Simulation summary

DFT (PBEsol) predicts that Ga<sub>4</sub>NSb<sub>3</sub> (Pmm2) has a volume of 23.2 Å³/atom.

LDA+U gives In2MnZnF6 (Fm-3m) a volume of 13.8 Å³/atom.

DFT (r2SCAN) gives half-Heusler MnRhSb a volume of 18.9 Å³/atom. When MnRhSb (F-43m) is measured, the volume is 19.34 Å³/atom (diffraction).

DFT (r2SCAN) gives Na<sub>2</sub>Cu<sub>2</sub>ZrSe<sub>4</sub> (C2/m) a volume of 20.9 Å³/atom.

r²SCAN+SOC gives AgBiF4 (I41/amd) a volume of 15.1 Å³/atom.

MACE-MPA-0 (machine-learned potential) gives BaScPdCd (R3m) a volume of 30.0 Å³/atom.

DFT (PBEsol) predicts that ZnTe (P6<sub>4</sub>22) has a volume of 25.1 Å³/atom. As measured, ZnTe (F-43m) has a volume of 28.08 Å³/atom (diffraction).

DFT (PBEsol) gives MgCd<sub>2</sub>S<sub>2</sub>Te (P3m1) (under biaxial strain of +1.5% in the (0001) plane) a volume of 27.5 Å³/atom.

SOGGA gives KLuS<sub>2</sub> (R-3m) a volume of 23.8 Å³/atom. In the lab, it shows a volume of 24.61 Å³/atom (301 K, diffraction).

TM gives monoclinic Cd3STeSe (Cm) a volume of 29.2 Å³/atom.

r²SCAN+rVV10 predicts that Cu<sub>2</sub>CdSnSSe<sub>3</sub> (Cm) ([010] axis strained uniaxially by +3%) has a volume of 23.5 Å³/atom.

DFT (PBEsol) predicts that Nb<sub>2</sub>PtPd (I4/mmm) has a volume of 15.8 Å³/atom.

optB88-vdW gives Al<sub>4</sub>Sb<sub>3</sub>P (P-43m) a volume of 27.6 Å³/atom.

DFT (PBEsol) predicts that CuVO<sub>3</sub> (Cmcm) has a volume of 13.7 Å³/atom.

SevenNet-0 (machine-learned potential) gives Na2AcLaSe4 (P2/m) a volume of 30.1 Å³/atom.

rVV10 gives GaSF (R3m) (under 4 GPa pressure) a volume of 17.8 Å³/atom.

DFT (r2SCAN) predicts that LuTiSn (P4/nmm) has a volume of 22.9 Å³/atom.

N12 gives Sc<sub>2</sub>AgZn (Cmcm) a volume of 19.0 Å³/atom.

HSE12 gives LaYO<sub>2</sub>H<sub>2</sub> (P-4m2) (superlattice with 1/1 periodicity) a volume of 13.5 Å³/atom.

DFT (PBEsol) gives CaCoMnGe<sub>2</sub> (I-4m2) (under biaxial strain of +1% in the (001) plane) a volume of 16.4 Å³/atom.

vdW-DF3-opt2 gives InScAl<sub>6</sub>N<sub>8</sub> (P3m1) a volume of 11.6 Å³/atom.

DFT (PBEsol) predicts that Ca6Al2C (C2/m) has a volume of 28.1 Å³/atom.

DFT-LDA predicts that RuCuAl<sub>6</sub> (Fm-3m) has a volume of 13.9 Å³/atom.

HSEsol gives AuCu<sub>4</sub>Sn (F-43m) a volume of 13.9 Å³/atom.